Simulation summary

| compound | symmetry | case | theory | remark | result | expt. |
|---|---|---|---|---|---|---|
| LaGdO$_{2}$S | P3m1 | - | DFT (PBE) | - | lattice constant a 3.971 Å; lattice constant c 6.816 Å; density 6.425 g/cm³; mean distance to the nearest neighbour 2.466 Å | - |
| wurtzite ZnO | - | - | DFT (PBEsol) | - | lattice constant a 3.231 Å; lattice constant c 5.216 Å; density 5.730 g/cm³; mean distance to the nearest neighbour 1.970 Å; shortest distance from Zn to its first shell of neighbours 1.970 Å; longest distance from Zn to its first shell of neighbours 1.977 Å | a = 3.252, c = 5.203 Å, density = 5.68 g/cm³ (hexagonal (6mm), single crystal) |
| Ti$_{2}$MoAlC$_{2}$ | P6$_{3}$mc | at 5 GPa | DFT (PBE) | - | lattice constant a 3.025 Å; lattice constant c 18.38 Å; density 5.532 g/cm³; mean distance to the nearest neighbour 2.206 Å; shortest distance from Al to its first shell of neighbours 2.777 Å; longest distance from Al to its first shell of neighbours 3.025 Å | - |
| PbSiCTe | R3m | - | r2SCAN+rVV10 | - | lattice constant a 3.811 Å; lattice constant c 25.37 Å; density 5.851 g/cm³; mean distance to the nearest neighbour 2.131 Å; shortest distance from Pb to its first shell of neighbours 2.428 Å; longest distance from Pb to its first shell of neighbours 2.428 Å | - |
| Mn$_{2}$PtNi | Pmmm | +0.5% biaxial strain in the (001) plane | DFT (LDA) | doubtful | lattice constant a 2.561 Å; lattice constant b 3.615 Å; lattice constant c 4.960 Å; density 13.15 g/cm³; mean distance to the nearest neighbour 2.270 Å; shortest distance from Pt to its first shell of neighbours 2.480 Å | - |
| CuGaCl$_{4}$ | Cmmm | at 6 GPa | DFT (PBEsol) | - | lattice constant a 7.735 Å; lattice constant b 8.160 Å; lattice constant c 3.498 Å; density 4.138 g/cm³; mean distance to the nearest neighbour 2.340 Å | - |
| Mn$_{7}$Ni$_{8}$Sn | R$\bar{3}$m | - | DFT (PBE) | - | lattice constant a 4.146 Å; lattice constant c 41.13 Å | - |
| ordered FeSe$_{0.75}$Te$_{0.25}$ | Pmm2 | -1% biaxial strain in the (001) plane | DFT (PBEsol) | - | lattice constant a 3.762 Å; lattice constant b 4.859 Å; lattice constant c 6.644 Å; density 8.038 g/cm³; mean distance to the nearest neighbour 2.434 Å; shortest distance from Fe to its first shell of neighbours 2.367 Å | - |
| β-Si$_{3}$N$_{4}$ | - | - | DFT (PBE) | - | lattice constant a 7.662 Å; lattice constant c 2.925 Å; density 3.133 g/cm³; mean distance to the nearest neighbour 1.745 Å; shortest distance from Si to its first shell of neighbours 1.742 Å; longest distance from Si to its first shell of neighbours 1.748 Å | a = 7.604 Å (β, X-ray diffraction), density = 3.187 g/cm³ (β, calculated from lattice constants) |
| NbSi$_{4}$C$_{5}$ | I$\bar{4}$m2 | +0.5% uniaxial strain along [001] | DFT (PBE) | - | lattice constant a 3.132 Å; lattice constant c 23.00 Å; density 3.905 g/cm³; mean distance to the nearest neighbour 1.925 Å; shortest distance from Nb to its first shell of neighbours 2.089 Å; longest distance from Nb to its first shell of neighbours 2.089 Å | - |
| Sn$_{2}$Si$_{2}$Ge$_{3}$C | Cm | +1.5% biaxial strain in the (100) plane | DFT (PBE) | - | lattice constant a 14.78 Å; lattice constant b 3.939 Å; lattice constant c 7.054 Å; density 4.803 g/cm³; mean distance to the nearest neighbour 2.307 Å; shortest distance from C to its first shell of neighbours 2.075 Å | - |
| Zr$_{8}$CN$_{3}$ | C222 | at 4 GPa | DFT (PBEsol) | - | lattice constant a 6.350 Å; lattice constant b 9.449 Å; lattice constant c 6.352 Å; density 6.830 g/cm³; mean distance to the nearest neighbour 2.218 Å; mean distance from the Zr site to its 3 nearest neighbours 2.239 Å | - |
| LiAg$_{3}$ | I4/mmm | - | DFT (PBEsol) | - | lattice constant a 3.993 Å; lattice constant c 8.050 Å; density 8.554 g/cm³; mean distance to the nearest neighbour 2.823 Å; shortest distance from Ag to its first shell of neighbours 2.823 Å; longest distance from Ag to its first shell of neighbours 2.835 Å | - |
| CoSb3 | Im-3 | +1.5% uniaxial strain along [111] | DFT (r2SCAN) | - | lattice constant a 9.076 Å; density 7.540 g/cm³; mean distance to the nearest neighbour 2.526 Å; shortest distance from Sb to its first shell of neighbours 2.524 Å; longest distance from Sb to its first shell of neighbours 2.543 Å; mean transverse strain -0.351 % | unstrained CoSb3 (Im-3): a = 9.039 Å; unstrained CoSb3 (skutterudite, Im-3): density = 7.63 g/cm³ (single crystal, X-ray density from cell constant, single-crystal X-ray diffraction) |
| ordered InAs$_{0.75}$P$_{0.25}$ | P$\bar{4}$3m | - | DFT (LDA) | - | lattice constant a 5.977 Å; density 5.560 g/cm³; mean distance to the nearest neighbour 2.567 Å | - |
| ordered VS$_{1.5}$Se$_{0.5}$ | P$\bar{6}$m2 | -1.5% biaxial strain in the (0001) plane | PBE+D3(BJ) | - | lattice constant a 3.132 Å; lattice constant c 23.66 Å; density 4.577 g/cm³; mean distance to the nearest neighbour 2.368 Å; shortest distance from S to its first shell of neighbours 2.340 Å; longest distance from S to its first shell of neighbours 2.344 Å | - |
| GaB4N3P2 | R3m | +3% biaxial strain in the (0001) plane | DFT (PBEsol) | - | lattice constant a 3.050 Å; lattice constant c 36.44 Å; density 3.682 g/cm³; mean distance to the nearest neighbour 1.683 Å; shortest distance from Ga to its first shell of neighbours 1.910 Å; longest distance from Ga to its first shell of neighbours 1.910 Å | - |
| Pb4TeSe3 | Pm-3m | -3.6% uniaxial strain along [111] | DFT (PBEsol) | - | lattice constant a 6.166 Å; density 8.467 g/cm³; mean distance to the nearest neighbour 3.083 Å; shortest distance from Pb to its first shell of neighbours 3.083 Å; longest distance from Pb to its first shell of neighbours 3.083 Å; mean transverse strain 1.374 % | - |
| Ni$_{5}$Ga$_{3}$ | Cmmm | - | DFT (PBE) | - | lattice constant a 6.768 Å; lattice constant b 7.548 Å; lattice constant c 3.752 Å; density 8.710 g/cm³; mean distance to the nearest neighbour 2.472 Å | a = 6.72, b = 7.53, c = 3.77 Å (diffraction, on the paper's own axes) |
| Ba$_{5}$In$_{4}$S$_{7}$Te$_{4}$ | Imm2 | +2% biaxial strain in the (001) plane | DFT (PBEsol) | - | lattice constant a 4.445 Å; lattice constant b 39.48 Å; lattice constant c 7.177 Å; density 4.960 g/cm³; mean distance to the nearest neighbour 2.708 Å; shortest distance from In to its first shell of neighbours 2.434 Å | Ba5In4S7Te4 (Imm2): a = 4.376, b = 39.11, c = 7.345 Å (293 K, diffraction, on the paper's own axes) |
| Pb2ZrTaO6 | P4/mmm | -2.25% biaxial strain in the (001) plane | DFT (r2SCAN) | - | lattice constant a 5.690 Å; lattice constant c 4.171 Å; density 9.622 g/cm³; mean distance to the nearest neighbour 2.173 Å; shortest distance from O to its first shell of neighbours 1.961 Å; longest distance from O to its first shell of neighbours 2.086 Å | - |
| Fe$_{3}$GaBi | R$\bar{3}$m | +1.6% biaxial strain in the (0001) plane | DFT (PBE) | - | lattice constant a 5.450 Å; lattice constant c 18.45 Å; density 9.371 g/cm³; mean distance to the nearest neighbour 2.577 Å; shortest distance from Bi to its first shell of neighbours 2.757 Å; longest distance from Bi to its first shell of neighbours 3.577 Å | - |
| TaWSi$_{4}$ | C2/m | +3% uniaxial strain along [100] | DFT (PBE) | - | lattice constant a 8.915 Å; lattice constant b 3.229 Å; lattice constant c 6.534 Å; density 9.126 g/cm³; mean distance to the nearest neighbour 2.645 Å; shortest distance from Si to its first shell of neighbours 2.630 Å | - |
| BaAu$_{2}$PbO$_{4}$ | C2/m | -0.75% biaxial strain in the (001) plane | DFT (PBE) | - | lattice constant a 12.34 Å; lattice constant b 3.777 Å; lattice constant c 6.981 Å; density 8.297 g/cm³; mean distance to the nearest neighbour 2.103 Å; shortest distance from Ba to its first shell of neighbours 2.643 Å | - |